First-principles data

formula; space group; case; method; theoretical VBM–CBM gap [eV]; lab value
Fe6TiGe4Si2; #191; -; DFT-HSE06; 0.0; -
Ca5S4Se; #12; -; DFT-r2SCAN; 2.7; -
Bi2Ba; #63; -; DFT-HSE06; 0.0; -
Al6Rh2CuCo2Ru; #25; -; DFT-HSE06; 0.0; -
Al4Ga2N5P; #156; -; DFT-HSE06; 0.0; -
FeCaSrRaS6; #216; AFM, alternating (001) planes; DFT-HSE06; 0.0; -
InPd3Sc4; #166; -; DFT-r2SCAN; 0.0; -
CdSiO3; P21/c; -1% uniaxial strain along [010]; DFT-HSE06; 4.4; unstrained CdSiO3 (P21/c): band gap 5.1 eV (powder, 10 K, synchrotron UV-VUV luminescence excitation edge)